SnSe2 [I-42d] was studied in MACE-MPA-0+D3(BJ) (machine-learned potential) (remark: doubtful: it relaxed to a cell whose proportions differ from the given one's by over 8%), where its volume equals 29.4 Å^3/atom. In experiments on SnSe2 (P-3m1), the volume is 25.64 Å³/atom (diffraction).
CoZnSn [Amm2] was studied in WC, where its DOS near E_F (about ±0.4 eV) equals 0.637 states/eV per atom.
beta-Mg2Si was studied in LDA (VWN), where its calculated energy gap equals 0.16 eV. Measurements on it find a band gap of 0.78 eV (0 K).
Within hybrid DFT (HSE06), CrB-type NiB is found to have an E_form of -0.24 eV per atom. As measured, NiB (Cmcm) has a formation enthalpy of -46 kJ/mol, or -0.2384 eV/atom (quoted from thermochemical reference data).
Within DFT (r2SCAN), C11b Cr2Al [I4/mmm] is found to have an E_form of 0.03 eV per atom. Experimentally, it has a formation enthalpy of -32.7 kJ/mol (C11).
Within DFT (r2SCAN), PtMn4 [I4/m] (remark: not the ground state; doubtful) is found to have an E_form of 0.39 eV per atom.
Within DFT-PBEsol, Ti6GeSb [Amm2] (1/1 superlattice) is found to have a calculated energy gap of 0.00 eV.
MoNi3 [Pm-3m] was studied in hybrid DFT (HSE06), where its DOS near E_F (about ±0.4 eV) equals 0.568 states/eV per atom, its spin polarisation near the Fermi level equals 68.83 % and its largest atomic spin magnetic moment equals 1.240 μB.
Within PET-MAD-S 1.6 (machine-learned potential), BaLaCuSe3 [P21/m] is found to have a Debye temperature from elastic constants of 219.0 K.
TiWRu6Al4 [Pmmm] (1/1 superlattice) was studied in vdW-DF, where its calculated energy gap equals 0.00 eV.
Within optB88-vdW, ordered Zr1.5Ti1.5Sn [P-6m2] (1/1 superlattice) is found to have a DOS near E_F (about ±0.4 eV) of 1.188 states/eV per atom.
Co2LiGe [Fm-3m] was studied in WC, where its volume equals 10.7 Å^3/atom. Measurements on it find a volume of 11.41 Å³/atom (diffraction).
Sc4As2BiSb [R-3m] (2/2 superlattice) was studied in PET-OMat-S (machine-learned potential), where its volume equals 23.4 Å^3/atom.
SnSeS [Pc] (2/2 superlattice) was studied in hybrid DFT (HSE06), where its average distance from S to its 2 nearest neighbors equals 2.408 Å and its average distance from Se to its 2 nearest neighbors equals 2.532 Å.
Within HISS, HfZrTiAlN [Amm2] (1/1 superlattice) is found to have a calculated energy gap of 0.00 eV.
A 2D form of SnZnS2 (bilayer, 0° twist, S at the hollow site) was studied in DFT (r2SCAN), where its DOS near E_F (about ±0.2 eV) equals 0.218 states/eV per atom.
Within DFT (r2SCAN), KHSO3 [P-1] is found to have an E_form of -1.54 eV per atom.
ordered Ta1.5Nb1.5Te [R-3] (2/2 superlattice) was studied in hybrid DFT (HSE06), where its calculated energy gap equals 0.00 eV.
HfS2 [P63/mmc] was studied in rev-vdW-DF2, where its E_form equals -1.51 eV per atom.
TiFe4Zn [F-43m] was studied in DFT-PBEsol (remark: doubtful), where its volume equals 11.9 Å^3/atom.
TlAlPAs [Pmm2] was studied in DFT (r2SCAN), where its volume equals 25.0 Å^3/atom.
Within DFT-PBEsol, Hf2Sn [I4/mcm] is found to have an E_form of -0.36 eV per atom.
ordered K0.5Na0.5NbO3 [P4mm] (2/2 superlattice) was studied in hybrid DFT (HSE06), where its volume equals 12.6 Å^3/atom.
Within PBEsol+SOC, PtPdNiGa [Pmmm] is found to have a DOS near E_F (about ±0.4 eV) of 0.915 states/eV per atom, a largest atomic spin magnetic moment of 0.281 μB and a highest atom-resolved orbital moment m_L in absolute value of 0.020 μB.
Within rVV10, Sc8FeRuCo2 [P21212] (2/2 superlattice) is found to have a calculated energy gap of 0.00 eV.
ordered ZnIn0.5Ga0.5PO [Pm] (1/1 superlattice) was studied in DFT (r2SCAN), where its DOS near E_F (about ±0.4 eV) equals 0.078 states/eV per atom.
Within DFT (LDA), YZrCo2Al [Imm2] is found to have a DOS near E_F (about ±0.4 eV) of 0.986 states/eV per atom.
NiC [Cmcm] was studied in DFT (r2SCAN), where its E_form equals 0.59 eV per atom.
HfVSe2S2 [P-3m1] (2/2 superlattice) was studied in HSE06+D3(BJ), where its calculated energy gap equals 0.00 eV.
ordered Zr4CuAs0.5P0.5 [P422] (1/1 superlattice) was studied in DFT-PBEsol, where its E_form equals -0.58 eV per atom.
Within DFT (LDA), MnPtSe2S2 [Cm] (1/1 superlattice) (remark: doubtful: it relaxed to a cell whose proportions differ from the given one's by over 8%) is found to have a volume of 17.4 Å^3/atom.
chalcopyrite MgSiAs2 [I-42d] was studied in DFT (r2SCAN), where its average electron effective mass equals 0.35 mₑ.